Simulation summary

* TiZr2Cu in P4mm: PBEsol density of states within about 0.2 eV of the Fermi level 0.782 states/eV per atom, mean Fermi velocity 2.329 10⁵ m/s
* Mn3Pt5 in P4/mmm: r2SCAN+rVV10 (remark: not the ground state) density of states within about 0.2 eV of the Fermi level 0.483 states/eV per atom, spin polarisation near the Fermi level 22.49 %, largest spin moment on one atom 4.104 μB
* Al₂TaC₂ in Immm, orthorhombic, external pressure of 3 GPa: PBEsol density of states within about 0.2 eV of the Fermi level 0.386 states/eV per atom
* Pd2Se3 in R-3m, at 2 GPa: optB88-vdW density of states within about 0.2 eV of the Fermi level 0.533 states/eV per atom
* TaNbWMo in F-43m, +0.75% uniaxial strain along [001]: PBEsol density of states within about 0.2 eV of the Fermi level 0.615 states/eV per atom, mean Fermi velocity 7.685 10⁵ m/s, energy relative to the unstrained cell 0.672 meV/atom, uniaxial stress, positive in tension 1.983 GPa
* Au in P6/mmm: r²SCAN density of states within about 0.2 eV of the Fermi level 0.258 states/eV per atom, mean Fermi velocity 15.09 10⁵ m/s
* V₂WGe₂ in P4/mbm, tetragonal: r²SCAN density of states within about 0.2 eV of the Fermi level 0.772 states/eV per atom, shear modulus (Hill average) 92.11 GPa, Young's modulus (Hill average) 239.8 GPa, elastic constant C11 321.0 GPa, elastic constant C12 207.5 GPa, elastic constant C13 131.6 GPa
* ordered PbGe₀.₇₅Sn₀.₂₅ in Cmm2, orthorhombic, biaxially strained by +3% in the (100) plane, cell otherwise fixed: PBEsol density of states within about 0.2 eV of the Fermi level 0.314 states/eV per atom, mean in-plane stress, positive in tension 2.291 GPa
* Ta₃Ir₄Al in P4/mmm, tetragonal: HSE06 density of states within about 0.2 eV of the Fermi level 0.443 states/eV per atom
* VMnAl₂ in P4/mmm, tetragonal, +3% (001) biaxial strain: HSE06 density of states within about 0.2 eV of the Fermi level 0.426 states/eV per atom, spin polarisation near the Fermi level -53.13 %, largest spin moment on one atom 3.329 μB
* TiNi₂Al in Fm3̄m, cubic, -1.6% (001) biaxial strain: LDA density of states within about 0.2 eV of the Fermi level 0.839 states/eV per atom, mean Fermi velocity 2.871 10⁵ m/s, energy relative to the unstrained cell 3.773 meV/atom, mean in-plane stress, positive in tension -2.990 GPa
* NbW2Ge2Si4 in Fmm2, -1.5% uniaxial strain along [010]: HSE12+SOC density of states within about 0.2 eV of the Fermi level 0.221 states/eV per atom
* U₂Rh₂Sn in P4/mbm, tetragonal, biaxially strained by +4.5% in the (001) plane, cell otherwise fixed: PBEsol density of states within about 0.2 eV of the Fermi level 2.528 states/eV per atom, spin polarisation near the Fermi level 63.48 %, largest spin moment on one atom 1.451 μB, energy relative to the unstrained cell 72.16 meV/atom, mean in-plane stress, positive in tension 11.47 GPa [experimental value: unstrained U2Rh2Sn (P4/mbm): ordered moment = 0.53 μB (for U)]
* MgPd₅Hg₂ in I4/mmm, tetragonal: PBEsol density of states within about 0.2 eV of the Fermi level 0.195 states/eV per atom, shear modulus (Hill average) 44.25 GPa, Young's modulus (Hill average) 120.8 GPa, elastic constant C11 217.8 GPa, elastic constant C12 85.38 GPa, elastic constant C13 142.4 GPa
* Fe₃Cu in Pm3̄m, cubic: WC density of states within about 0.2 eV of the Fermi level 0.969 states/eV per atom, mean Fermi velocity 2.954 10⁵ m/s, spin polarisation near the Fermi level 13.83 %, largest spin moment on one atom 1.941 μB
* YSi2 in P6/mmm, +1.12% shear strain between [1-100] and [11-20]: rSCAN density of states within about 0.2 eV of the Fermi level 0.544 states/eV per atom, mean Fermi velocity 7.486 10⁵ m/s
* Zr₃C₂ in P4/mbm, tetragonal: LDA density of states within about 0.2 eV of the Fermi level 0.577 states/eV per atom
* ReSSe in P6₃mc, hexagonal: optB88-vdW density of states within about 0.2 eV of the Fermi level 0.761 states/eV per atom
* MnPt₄Fe₅ in P4/m, tetragonal: LDA density of states within about 0.2 eV of the Fermi level 1.035 states/eV per atom, spin polarisation near the Fermi level -18.77 %, largest spin moment on one atom 2.983 μB
* SrCoCuGa₂ in P4/mmm, tetragonal: LDA density of states within about 0.2 eV of the Fermi level 0.414 states/eV per atom
* ScCo₂Al₅ in I4/mmm, tetragonal: PBEsol density of states within about 0.2 eV of the Fermi level 0.546 states/eV per atom
* BaMgZn2 in R3m, -1% uniaxial strain along [0001]: HSE06 density of states within about 0.2 eV of the Fermi level 0.541 states/eV per atom, mean Fermi velocity 4.948 10⁵ m/s, energy relative to the unstrained cell 0.340 meV/atom, uniaxial stress, positive in tension -0.418 GPa
* Ru₉Pt in P6̄m2, hexagonal, [11̄00]–[112̄0] shear strain: +1.8%: r²SCAN density of states within about 0.2 eV of the Fermi level 0.849 states/eV per atom, energy relative to the unstrained cell 2.512 meV/atom, shear stress 3.292 GPa
* MoRh₈ in I4/mmm, tetragonal, biaxially strained by -3% in the (001) plane, cell otherwise fixed: PBEsol density of states within about 0.2 eV of the Fermi level 0.941 states/eV per atom, energy relative to the unstrained cell 57.71 meV/atom, mean in-plane stress, positive in tension -23.79 GPa